GGA-PBE predicts that tetragonal ZrCuInBi [P4/nmm, tetragonal] ((001) in-plane biaxial strain of -2%) has a computed band gap of 0.00 eV.

GW (G0W0@PBE) predicts that GeSi2 [P-3m1] has a computed band gap of 0.93 eV.

GW (G0W0@PBE) predicts that trigonal SnSSe [P-3m1, trigonal] (biaxially strained by +1.5% in the (0001) plane, cell otherwise fixed) has a computed band gap of 1.32 eV. Experiment gives SnSSe (alloy, P-3m1) a band gap of 1.59 eV (nanostructure, diffuse reflectance).

HSE06@PBE predicts that orthorhombic LaYAl<sub>2</sub>O<sub>6</sub> [Imm2, orthorhombic] has a computed band gap of 6.00 eV.

LDA gives GeSi2O6 [C2] a computed band gap of 5.20 eV.

PBE+D3(BJ) predicts that hexagonal magnesium telluride [P6<sub>3</sub>mc, hexagonal] has a computed band gap of 2.50 eV. As measured, MgTe (phase not stated) has a band gap of 3.5 eV (approximate value).

LDA gives tetragonal titanium aluminide [P4/nmm, tetragonal] ([100] axis strained uniaxially by -1%) a computed band gap of 0.00 eV. Measurements on unstrained TiAl (phase not stated) find a band gap of 0 eV (metallic, no gap).

HSE06@PBE predicts that trigonal MgCd<sub>2</sub>S<sub>2</sub>Se [P3m1, trigonal] ((11-20) in-plane biaxial strain of -0.8%) has a computed band gap of 1.99 eV.